First-principles data

- Rb2KSiHS3 [Cm]: DFT-LDA net magnetic moment μ 0.00 μ_B/atom
- orthorhombic AuI2Na [Pmmn]: HSE06 hybrid DFT net magnetic moment μ 0.00 μ_B/atom
- tetragonal K2LiS [P4/nmm]: PBEsol, harmonic lowest zone-centre optic phonon wavenumber calculated with PBEsol (negative when imaginary) -26 cm-1, highest zone-centre vibrational frequency in PBEsol neglecting LO–TO splitting 405 cm-1, min ω_ph(q) over cell-doubling q (PBEsol, < 0 if imaginary) -16 cm-1, most negative imaginary-mode wavenumber calculated with the PBEsol functional (0 if none) -26 cm-1, ω_max (PBEsol phonons) 405 cm-1
- trigonal H4N2O3W [P3_221]: r2SCAN+rVV10 enthalpy of formation -1.06 eV atom⁻¹
- trigonal CaN2Zn2 [P-3m1]: a fit to the RPA's screening (on r2SCAN's bands) inverse screening length 1.41 Å⁻¹
- monoclinic Cl5F3Sr4 [Pm]: HSE06 hybrid DFT computed direct gap E_g^dir 6.90 eV
- trigonal As2P7Sn12 [P3m1]: r2SCAN, for the best-conducting or the mean polarisation lowest plasmon energy (best-conducting or mean polarization) 16.52 eV
- orthorhombic Zn4Si2O7(OH)2·H2O [Imm2]: r2SCAN meta-GGA enthalpy of formation -1.88 eV atom⁻¹; vs experiment: formation enthalpy = -3865 kJ/mol for Zn4Si2H4O10 (298.15 K, melt solution calorimetry)